[r2SCAN] FeOs3 (space group P63/mmc): highest magnetic moment on any atom = 2.16 μB, saturation magnetic polarisation J_s = 0.00 T, absolute spin polarisation at the Fermi level = 0.0 %, energy of the lowest non-ferromagnetic order relative to the ferromagnetic state = -10.8 meV per magnetic atom
[optB86b-vdW] HgPtO (space group R3m): highest magnetic moment on any atom = 0.40 μB, saturation magnetic polarisation J_s = 0.00 T, absolute spin polarisation at the Fermi level = 0.0 %, energy of the lowest non-ferromagnetic order relative to the ferromagnetic state = -13 meV per magnetic atom
[r2SCAN] Ba2Y5Mg6 (space group I4/mmm) (remark: the magnetic order is undecided): highest magnetic moment on any atom = 0.18 μB, saturation magnetic polarisation J_s = 0.02 T, absolute spin polarisation at the Fermi level = 4 %, energy of the lowest non-ferromagnetic order relative to the ferromagnetic state = -4 meV per magnetic atom
[r²SCAN+rVV10] Cr2Se2IBr (space group Pmmm): highest magnetic moment on any atom = 2.95 μB, saturation magnetic polarisation J_s = 0.47 T, energy of the lowest non-ferromagnetic order relative to the ferromagnetic state = 1.1 meV per magnetic atom
[r²SCAN+rVV10] La2AcIn (space group Cmcm) (remark: the magnetic order is undecided): highest magnetic moment on any atom = 0.12 μB, saturation magnetic polarisation J_s = 0.05 T, absolute spin polarisation at the Fermi level = 11 %, energy of the lowest non-ferromagnetic order relative to the ferromagnetic state = 2 meV per magnetic atom
[r2SCAN] Y3CSb (space group Cmcm): highest magnetic moment on any atom = 0.08 μB, saturation magnetic polarisation J_s = 0.07 T, absolute spin polarisation at the Fermi level = 34 %, energy of the lowest non-ferromagnetic order relative to the ferromagnetic state = 63 meV per magnetic atom
[r2SCAN] Na2Sm3Hg2Tl2 (space group I4/mmm) (remark: 4f moments left out): highest magnetic moment on any atom = 0.14 μB, saturation magnetic polarisation J_s = 0.02 T, absolute spin polarisation at the Fermi level = 5 %, energy of the lowest non-ferromagnetic order relative to the ferromagnetic state = 10 meV per magnetic atom
[r2SCAN] Y5Ga3 (space group C2/m): highest magnetic moment on any atom = 0.04 μB, saturation magnetic polarisation J_s = 0.02 T, absolute spin polarisation at the Fermi level = 15 %
[r2SCAN] Th3V2N6 (space group I4/mmm): highest magnetic moment on any atom = 0.67 μB, saturation magnetic polarisation J_s = 0.00 T, absolute spin polarisation at the Fermi level = 0.0 %, energy of the lowest non-ferromagnetic order relative to the ferromagnetic state = -17.7 meV per magnetic atom
[r²SCAN+U] fluorite-type CoF2: highest magnetic moment on any atom = 2.71 μB, saturation magnetic polarisation J_s = 0.00 T, energy of the lowest non-ferromagnetic order relative to the ferromagnetic state = -10 meV per magnetic atom [experimental value: CoF2 (P42/mnm): ordered moment 2.57 μB (for Co, at a low temperature)]
[r2SCAN] CoBe2As (space group P4/nmm) (remark: the magnetic order is undecided): highest magnetic moment on any atom = 0.42 μB, saturation magnetic polarisation J_s = 0.00 T, absolute spin polarisation at the Fermi level = 0.0 %, energy of the lowest non-ferromagnetic order relative to the ferromagnetic state = -2 meV per magnetic atom
[r2SCAN] FeGeSe2 (space group Pmn21): highest magnetic moment on any atom = 3.12 μB, saturation magnetic polarisation J_s = 0.00 T, energy of the lowest non-ferromagnetic order relative to the ferromagnetic state = -300 meV per magnetic atom